| Formula | Symmetry | Method | Volume [Å³/atom] | expt. |
|---|---|---|---|---|
| Ba2NiPt6Si | R-3m | r²SCAN | 20.6 | - |
| YFeNiSi2 | I-4m2 | r²SCAN | 15.1 | - |
| Co3Pt | I4/mmm | r²SCAN | 12.2 | - |
| Ra2Ag5CmS6 | C2/m | r²SCAN | 24.2 | - |
| BaAu2Si2 | Fddd | r²SCAN | 23.0 | - |
| C10H10CoI | Cmcm | r²SCAN+rVV10 | 10.7 | volume = 11.25 Å³/atom (150 K, diffraction) |
| Ba2MgPd4Sb3 | P-4m2 | r²SCAN | 24.0 | - |
| Nd2Ni12P7 | P-6 | r²SCAN | 12.6 | - |
| CrLaO6Se | P-31c | r²SCAN+U | 12.5 | - |
| Co3Ni2Rh2 | C2/m | r²SCAN | 11.8 | - |
| ClCsHRb | R3m | r²SCAN+rVV10 | 33.5 | - |
| Sr2RhPd4Sb3 | P-4m2 | r²SCAN | 22.0 | - |
| CoGeSe | P21 | r²SCAN | 15.8 | - |
| AsLa6Te5 | C2/m | r²SCAN+rVV10 | 33.0 | - |
| Ga3LaRu | Pm-3m | r²SCAN | 19.0 | - |
| Ag4AuCa5 | P4/mmm | r²SCAN | 24.7 | - |
| (NH4)2NbOF5 | C2/c | r²SCAN+rVV10 | 8.8 | (NH4)2NbOF5 (Cc): volume = 9.11 Å³/atom (198 K, diffraction) |
| Mo11V | Immm | r²SCAN | 15.4 | - |
| Cr2GaMo | Ama2 | r²SCAN | 13.7 | - |
| Cu3Gd2S5Tl | Cmcm | r²SCAN | 20.6 | - |
| manganese tris(metaphosphate) | Cc | r²SCAN+U | 12.5 | MnP3O9 (Pccn): volume = 12.66 Å³/atom (diffraction) |
| Mg3Sr3Zn8 | Immm | r²SCAN | 21.9 | - |
| CoRh | Pmma | r²SCAN | 12.6 | - |
| La4FeCl5 | C2/m | r²SCAN+rVV10 | 25.8 | - |
| CrSe4Tl4 | C2/m | r²SCAN+rVV10 | 26.1 | - |
| AgMg6Ni2 | Immm | r²SCAN | 17.9 | - |
| As2Ni8Sb | C2/m | r²SCAN | 12.2 | - |
| NbPRh | P-62m | r²SCAN | 14.3 | - |
| Cl7In3U | Cm | r²SCAN+U | 32.1 | - |
| germanium(II) sulfide | P212121 | r²SCAN | 23.2 | GeS (Pnma): volume = 20.54 Å³/atom (diffraction) |
| B2Ni5Pd | Immm | r²SCAN | 10.1 | - |
| Fe3Ti4V | P4/mmm | r²SCAN | 13.4 | - |